Simulation summary

We ran DFT-PBEsol on In$_{5}$BN$_{4}$P$_{2}$ (P3m1, #156) and found that its unit cell dimension a is 3.525 Å and its unit-cell edge length c is 18.08 Å.
When NaNbO$_{3}$ (sodium niobium oxide) (R3c, #161) is calculated with DFT (LDA), the unit cell dimension a is 5.417 Å, the unit-cell edge length c is 13.58 Å, the calculated density is 4.731 g/cm3, the ⟨d$_{NN}$⟩ is 1.980 Å and the smallest interatomic separation is 1.890 Å. Experimentally, it has a = 5.481, c = 13.685 Å (12 K, neutron powder diffraction). Experimentally, NaNbO3 (orthorhombic, Pbcm) has a density of 4.55 g/cm³.
We ran DFT-PBEsol on a nitrogen atom occupying an oxygen lattice site (N$_\text{O}$) in KSrCO$_{3}$F (P-6m2, #187) (on 1 of 18 sublattice sites) and found that its unit cell dimension a is 5.243 Å, its unit-cell edge length c is 4.681 Å, its mean separation between the doped site and its nearest neighbour (NN) is 1.311 Å and its relative change in volume per atom is 0.576 %.
When Nb$_{2}$W$_{2}$Mo (C2/m, #12) is calculated with DFT-PBE, the unit cell dimension a is 13.29 Å, the unit cell dimension b is 4.541 Å, the unit-cell edge length c is 2.792 Å, the calculated density is 12.94 g/cm3, the ⟨d$_{NN}$⟩ is 2.768 Å and the cell angle beta (conventional cell) is 98.18 degrees.
When 4Hb-tantalum(IV) selenide is calculated with PBE+D3(BJ), the unit cell dimension a is 3.432 Å and the unit-cell edge length c is 24.53 Å. Measurements on it find a = 3.46, c = 25.188 Å (4Hb).
When TiNbMo2 (Imm2) is calculated with DFT-PBEsol, the unit cell dimension a is 3.156 Å, the unit cell dimension b is 4.422 Å, the unit-cell edge length c is 9.099 Å, the calculated density is 8.699 g/cm3, the ⟨d$_{NN}$⟩ is 2.692 Å and the smallest interatomic separation is 2.664 Å.
When Sc4Al3N7 (Immm) is calculated with DFT-PBEsol, the unit cell dimension a is 3.022 Å, the unit cell dimension b is 4.367 Å and the unit-cell edge length c is 21.23 Å.
We ran DFT (r2SCAN) on HfZr2TiN4 (Pmm2) and found that its unit cell dimension a is 3.121 Å, its unit cell dimension b is 5.395 Å and its unit-cell edge length c is 5.398 Å.
We ran PBE+D3(BJ) on ordered IrCl₁.₅Br₁.₅ (Pm) and found that its unit cell dimension a is 6.208 Å, its unit cell dimension b is 6.336 Å and its unit-cell edge length c is 10.72 Å.
When a nitrogen atom occupying an oxygen lattice site (N$_\text{O}$) (next to 1 Mg and 3 Zn) in ordered Mg$_{0.5}$Zn$_{0.5}$O (Pmn2$_{1}$, #31) (doped with 25% nitrogen and biaxially strained by +1% in the (001) plane (tetragonal {100})) is calculated with DFT-PBEsol, the unit cell dimension a is 3.301 Å, the unit cell dimension b is 5.527 Å, the unit-cell edge length c is 5.519 Å, the average distance from the dopant site to its 4 nearest neighbors is 1.990 Å and the relative change in volume per atom is 1.206 %.
We ran DFT-PBEsol on a selenium atom occupying a bromine lattice site (Se$_\text{Br}$) in AgNaBr$_{2}$ (R-3m, #166) (on 1 of 14 sublattice sites) and found that its unit cell dimension a is 4.129 Å, its unit-cell edge length c is 19.71 Å, its average distance from the dopant site to its 6 nearest neighbors is 2.798 Å and its relative change in volume per atom is -0.498 %.
When anti-Ruddlesden-Popper Sr4Sb2O (I4/mmm) is calculated with DFT-PBEsol, the unit cell dimension a is 4.938 Å and the unit-cell edge length c is 17.11 Å.
We ran DFT-PBEsol on P substituting for S in pyrite-type NiS2 (Pa-3) (1 in 16) and found that its unit cell dimension a is 5.514 Å, its average distance from the dopant site to its 4 nearest neighbors is 2.248 Å and its relative change in volume per atom is -0.342 %.
We ran DFT (r2SCAN) on Ba$_{2}$ZrSnO$_{6}$ (Fm-3m, #225) and found that its unit cell dimension a is 8.331 Å.
We ran PBE+D3(BJ) on 2H-SnS2 (P-3m1) and found that its unit cell dimension a is 3.664 Å, its unit-cell edge length c is 5.788 Å, its calculated density is 4.512 g/cm3, its ⟨d$_{NN}$⟩ is 2.580 Å and its average layer-to-layer distance is 5.788 Å. Experimentally, it has a = 3.64 Å (hP3) and a density of 4.46 g/cm³ (berndtite (beta)).
When InAlPAs (P3m1, #156) is calculated with DFT (r2SCAN), the unit cell dimension a is 4.081 Å and the unit-cell edge length c is 20.19 Å.
We ran DFT (r2SCAN) on β-disodium disulfide (P6$_{3}$/mmc, #194) and found that its unit cell dimension a is 4.443 Å and its unit-cell edge length c is 10.18 Å. Experimentally, NaS (P63/mmc) has a = 4.494, c = 10.228 Å (X-ray rotation and powder photographs).
We ran DFT-PBEsol on TiSi$_{3}$O$_{8}$ (Cmmm, #65) and found that its unit cell dimension a is 6.028 Å, its unit cell dimension b is 6.124 Å and its unit-cell edge length c is 5.513 Å.
When a zinc atom occupying a silicon lattice site (Zn$_\text{Si}$) in Mo$_{5}$B$_{2}$Si (Fmmm, #69) (on 1 of 4 sublattice sites) is calculated with DFT-PBEsol, the unit cell dimension a is 8.499 Å, the unit cell dimension b is 8.502 Å, the unit-cell edge length c is 11.03 Å, the average distance from the dopant site to its 10 nearest neighbors is 2.613 Å and the relative change in volume per atom is 0.297 %.
We ran DFT-PBEsol on C substituting for N (site 1 of 3) in Ga4Al2N3P3 (P3m1) (11.1% C) and found that its unit cell dimension a is 3.455 Å, its unit-cell edge length c is 17.55 Å, its average distance from the dopant site to its 4 nearest neighbors is 2.006 Å and its relative change in volume per atom is -0.048 %.
When Ni$_{3}$CuSn$_{2}$ (P-6m2, #187) is calculated with DFT-PBE, the unit cell dimension a is 4.323 Å, the unit-cell edge length c is 5.363 Å, the calculated density is 9.127 g/cm3, the ⟨d$_{NN}$⟩ is 2.555 Å and the smallest interatomic separation is 2.496 Å.
When Pb substituting for Bi (site 1 of 2) in Bi2FeAlO6 (R3) (1 in 8) is calculated with DFT-PBEsol, the unit cell dimension a is 5.461 Å, the unit-cell edge length c is 13.51 Å, the average distance from the dopant site to its 6 nearest neighbors is 2.544 Å and the relative change in volume per atom is -0.804 %.
When a phosphorus atom occupying a silicon lattice site (P$_\text{Si}$) (site 3 of 5) in Sn$_{2}$Ge$_{5}$Si$_{5}$ (Pm, #6) (on 1 of 10 sublattice sites) is calculated with DFT-PBEsol, the unit cell dimension a is 7.030 Å, the unit cell dimension b is 4.048 Å, the unit-cell edge length c is 9.888 Å, the average distance from the dopant site to its 4 nearest neighbors is 2.526 Å and the relative change in volume per atom is -0.149 %.
When Sr substituting for Y (site 3 of 5) in LaY5O9 (Cm) (20% Sr) is calculated with DFT-PBE, the unit cell dimension a is 14.46 Å, the unit cell dimension b is 3.583 Å, the unit-cell edge length c is 8.925 Å, the average distance from the dopant site to its 7 nearest neighbors is 2.592 Å and the relative change in volume per atom is 5.152 %.